DFT results

1. TiRuAl (Amm2), +3% uniaxial strain along [001], other dimensions held: GGA-PBEsol calculated band gap 0.00 eV
2. Ti3VRu4 (P4/mmm): RPA@r2SCAN (remark: doubtful: it includes the strain energy of another functional's geometry) energy of formation -0.63 eV per atom
3. gallium antimonide: WC (remark: doubtful: it includes the strain energy of another functional's geometry) energy relative to the wurtzite structure -11.59 meV/atom
4. magnesium metasilicate post-perovskite, at 3 GPa: HSE06 lattice constant a 2.669 Å, lattice constant b 9.033 Å, lattice constant c 6.615 Å, density 4.180 g/cm³, mean distance to the nearest neighbour 1.834 Å, shortest distance from O to its first shell of neighbours 1.779 Å [lab value: MgSiO3 (enstatite, Pbca) at ambient pressure: density = 3.194 g/cm³ (298 K, X-ray diffraction)]
5. LaIrPd (Imma), +4.5% biaxial strain in the (001) plane: GGA-PBEsol density of states within about 0.2 eV of the Fermi level 0.610 states/eV per atom, energy relative to the unstrained cell 31.68 meV/atom, mean in-plane stress, positive in tension 5.470 GPa
6. C9H3BCl4F2N2 (P-1): r2SCAN+D3(BJ) lattice constant a 7.588 Å, lattice constant b 8.143 Å, lattice constant c 11.15 Å, density 1.915 g/cm³, mean distance to the nearest neighbour 1.351 Å, shortest distance from N to its first shell of neighbours 1.339 Å [lab value: a = 7.629, b = 8.181, c = 11.203 Å (single crystal, 90 K, single-crystal X-ray diffraction, on the paper's own axes)]
7. MoSn2Se3Te3 (P3m1): rev-vdW-DF2 volume 26.7 Å³ per atom
8. NbCoAl (P-62m): GGA-PBEsol energy of formation -0.38 eV per atom
9. Y2NiZn (P21/m), +0.8% uniaxial strain along [001]: GGA-PBEsol volume 20.8 Å³ per atom
10. Nb4W5 (C2/m): SOGGA11 density of states within about 0.2 eV of the Fermi level 0.512 states/eV per atom
11. InP (P63/mmc): SevenNet-l3i5 (machine-learned potential) shear modulus (Hill average) 13.73 GPa, Young's modulus (Hill average) 38.57 GPa, elastic constant C11 80.80 GPa, elastic constant C12 51.69 GPa, elastic constant C13 55.38 GPa, elastic constant C33 146.5 GPa [lab value: InP (F-43m): shear modulus = 34 GPa, Young's modulus = 86 GPa]
12. MgSnCl6 (R-3): HSE06 calculated smallest direct gap 3.724 eV, shear modulus (Hill average) 18.73 GPa, Young's modulus (Hill average) 45.00 GPa, elastic constant C11 42.69 GPa, elastic constant C12 6.48 GPa, elastic constant C13 18.74 GPa
13. AuNi4Cu4In3 (P3m1), at 3 GPa: GGA-PBEsol lattice constant a 4.208 Å, lattice constant c 10.44 Å, density 10.69 g/cm³, mean distance to the nearest neighbour 2.528 Å, mean distance from the Au site to its 14 nearest neighbours 2.755 Å
14. Sr2IrO4 (P4/mmm), -3% biaxial strain in the (100) plane, other dimensions held: r²SCAN largest spin moment on one atom 1.645 μB, energy relative to the unstrained cell 19.32 meV/atom, mean in-plane stress, positive in tension -6.355 GPa [lab value: unstrained Sr2IrO4 (tetragonal layered perovskite, I41/acd): ordered moment = 0.36 μB (single crystal, for Ir, single-crystal neutron scattering)]
15. UPdCu4 (F-43m): mBEEF calculated smallest direct gap 0.264 eV
16. Cu4Ag2Al9 (C2/m), -0.75% uniaxial strain along [010]: GGA-PBEsol volume 14.7 Å³ per atom